First-principles data

Compound, Space group, Case, measured, Method, Remark, net magnetic moment μ [μB per atom]
NaFeF3, #63, magnetic moments reversed on every other (010) plane, -, PBE0, -, 0.00
MnFe2Pt, Pmm2, -, -, GGA-PBE, -, 2.29
PdCrO2 delafossite, -, -, -, r²SCAN, not the ground state, 0.73
MnFe2Pd3Ni6, #25, -, -, optB88-vdW, -, 1.18
orthorhombic YCrO3, -, (001) plane strained biaxially by -1.5%, -, GGA-PBEsol, not the ground state, 0.60
LiCr2InF8, #97, -, -, GGA-PBEsol, -, 0.67
bcc Fe, Im-3m, -, saturation moment per atom 2.2 μB (bcc), GGA-PBEsol, -, 2.12
Tl3CrO3, #217, -, -, r²SCAN, -, 0.00
CdMnS2, Cm, "+2.4% uniaxial strain along [100], other dimensions held", -, GGA-PBEsol, -, 1.25
Mo2MnB2, #127, -, -, GGA-PBEsol, not the ground state, 0.42
GdOs2Si2, #139, -, -, r²SCAN+rVV10, -, 1.44
ThCr2Si2-type BaCo2As2, -, -, -, LDA, -, 0.18
Sr2MoCrO6, #123, (001) plane strained biaxially by -1%, -, GGA-PBE, not the ground state, 0.19
Mn2Ni4PbGa, #166, -, -, vdW-DF-cx, -, 1.01
L12 Fe3Pt, -, "+2% uniaxial deformation along [001], cell otherwise fixed", "unstrained Fe0.75Pt0.25 (alloy, Fm-3m): saturation moment per atom 2.02 μB (experiment)", GGA-PBE, -, 2.05
FeScO3, #155, at 4 GPa, -, HSE, -, 0.00
Rb2Sb2Co2O7, #12, -, -, PBE+U, -, 0.00
NiPt, #3, uniaxial [001] strain of -0.8%, "unstrained Ni0.5Pt0.5 (alloy, Fm-3m): saturation moment per atom 0.22 μB (average moment per atom)", GGA-PBE, -, 0.50
MnNiTi2O6, #146, -, -, mBJ, -, 0.30
PdNi, #187, (10-10) plane strained biaxially by +0.75%, -, AM05, -, 0.54
hcp Ni, -, -, "Ni (fcc, Fm-3m): saturation moment per atom 0.61 μB (0 K)", GGA-PBEsol, -, 0.63
NaMn3Co4O12, #204, -, -, PBE+U, -, 0.90
CoPt, Pm-3m, -, "CoPt (CuAu type, P4/mmm): saturation moment per atom 1 μB (0 K, ordered state)", GGA-PBEsol, -, 1.13
MgCoGeO4, #74, (010) plane strained biaxially by +0.5%, -, HSE, -, 0.00
PtFe, #123, fixed NiFe cell, "unstrained Fe0.5Pt0.5 (alloy, Fm-3m): saturation moment per atom 1.48 μB (4.2 K, magnetization)", r²SCAN, -, 1.53
ilmenite CoMnO3, -, uniaxial [0001] strain of -1.5%, "unstrained CoMnO3 (ilmenite, R-3): saturation moment per atom 0.144 μB (extrapolated to 0 K and infinite field)", GGA-PBEsol, -, 0.00
BaMnF4, #36, fixed BaCuF4 cell, -, GGA-PBE, -, 0.83
MgMnS2, C2/m, +2.25% shear strain between [001] and [010], -, HSE, -, 0.00
CoNiAl2, #10, -, -, GGA-PBEsol, -, 0.16
zeta-Mn2N, -, uniaxial [001] strain of -1.2%, -, GGA-PBEsol, -, 1.32
Zr3Ti3CrN7, #8, -, -, GGA-PBE, -, 0.17
TiTaO4, #115, -, -, rSCAN, -, 0.16